First-principles data

With r²SCAN+U, we obtain for rubidium ferrite [Pbca, orthorhombic] a largest magnetic moment from the spin density integrated over an atomic sphere of 3.67 μB and an energy of the lowest competing magnetic order relative to the lowest altermagnetic order of -72 meV per magnetic atom. As measured, it has an ordered moment of 3.925 μB (for Fe, neutron powder diffraction).

With DFT-r2SCAN, we obtain for In$_{2}$Pd$_{2}$Ba [I4/mmm, tetragonal] a formation energy of -0.67 eV per atom.

With r²SCAN+rVV10, we obtain for InCaSb [I4/mmm, tetragonal] a mean Ca Bader volume of 15.2 Å³, a mean In Bader volume of 26.4 Å³ and a mean Sb Bader volume of 43.5 Å³.

Calculations on Y3Rh2Ga4 [C2/m] with DFT-r2SCAN yield an imaginary part of the interband dielectric function at 0.5 eV of 65, an imaginary part of the interband dielectric function at 0.75 eV of 46, an imaginary part of the interband dielectric function at 1 eV of 40, an imaginary part of the interband dielectric function at 1.25 eV of 31, an imaginary part of the interband dielectric function at 1.5 eV of 24 and an imaginary part of the interband dielectric function at 2 eV of 16.

With DFT-r2SCAN, we obtain for ZnAg$_{3}$ [P4/mmm, tetragonal] a reflectance at 450 nm of 71 %, a reflectance at 550 nm of 93 %, a reflectance at 633 nm of 94 % and a reflectance at 650 nm of 94 %.

With DFT-r2SCAN, we obtain for PaCuTlS$_{3}$ [Cmcm, orthorhombic] an E_above_hull of 0.0 meV/atom, an atomisation energy per atom of 4.76 eV per atom, a crystal density of 6.71 g cm⁻³ and a spin-orbit-corrected formation energy per atom of -1.190 eV per atom.

Calculations on ThV$_{2}$O$_{9}$Se [Pbcm, orthorhombic] with DFT-r2SCAN yield a valence-band separation E$_{v1}$ − E$_{v2}$ of 0.00 eV.

With DFT-r2SCAN, we obtain for CoV$_{3}$Zr$_{2}$ [R$\bar{3}$m, rhombohedral] a ratio of absorption cross-section to particle volume for a small sphere suspended in water at wavelengths of 400 to 700 nm of 12 μm²/μm³ and a ratio of absorption cross-section to particle volume for a small sphere suspended in water at wavelengths of 700 to 1350 nm of 2.8 μm²/μm³.